Lu$_{4}$O (Pm$\bar{3}$m, #221)
functional: HSE
calculated band gap: 0.00 eV

AgHg$_{2}$InSe$_{4}$ (I$\bar{4}$2m, #121)
functional: HSE
calculated band gap: 0.35 eV

Rh$_{2}$CdHg$_{3}$ (Cmmm, #65), -3% uniaxial strain parallel to [010]
functional: HISS+SOC
calculated band gap: 0.00 eV

GaAl$_{2}$P$_{3}$ (I$\bar{4}$m2, #119), P = 2 GPa
functional: HSE
calculated band gap: 2.25 eV

M-YTaO$_{4}$ (C2/c, #15), +2% uniaxial strain parallel to [100]
functional: DFT-LDA
calculated band gap: 4.12 eV
experimental value: unstrained YTaO4 (C2/c): optical gap 5.0 eV (single crystal, absorption edge from Tauc plots of polarized transmittance)

MnPSe4 (P-1)
functional: PBEsol+DMFT
calculated band gap: 0.00 eV

Sr2Rh (Fm-3m)
functional: WC+SOC
calculated band gap: 0.00 eV

chalcopyrite CdSiP$_{2}$, ε = +1.5% along [100], all other strain components zero
functional: GGA-PBEsol
calculated band gap: 1.23 eV
experimental value: unstrained CdSiP2 (I-42d): band gap 2.2 eV

CsLaTl2I6 (R3), on the lattice of RbLaTl2I6
functional: revM06
remark: doubtful: it relaxed to a cell whose proportions differ from the given one's by over 8%
calculated band gap: 5.46 eV

BaAg$_{2}$Sn (R$\bar{3}$m, #166)
functional: HSE
calculated band gap: 0.00 eV

TiPd$_{2}$Zn$_{3}$ (P4mm, #99)
functional: HSE
calculated band gap: 0.00 eV

CaMg$_{2}$Se$_{3}$ (Immm, #71), in the CaMg$_{2}$S$_{3}$ lattice
functional: HSE
calculated band gap: 3.25 eV

Zr$_{2}$Ru (I4/mmm, #139)
functional: optB88-vdW
calculated band gap: 0.00 eV

Ti$_{6}$SnTe$_{2}$ (P$\bar{6}$2m, #189)
functional: mBEEF
calculated band gap: 0.00 eV

Mg$_{2}$HgZnTe$_{4}$ (Pmm2, #25), under biaxial strain of +0.8% in the (100) plane
functional: r2SCAN+D3(BJ)
calculated band gap: 1.38 eV

MgRhCuSn (F-43m)
functional: HSE
calculated band gap: 0.00 eV